formula	symmetry	functional	volume [Å3/atom]	experiment
trigonal BaGeSiSrZn₂	P3m1, trigonal	WC	25	-
cubic AgMg₂Sc	F-43m, cubic	r2SCAN+SOC	20	-
orthorhombic HgMg₂Se₂Te₂Zn	Pmm2, orthorhombic	DFT (PBEsol)	29	-
MgTe	R-3m	rVV10	33	MgTe (P63mc): volume 32.42 Å³/atom (diffraction)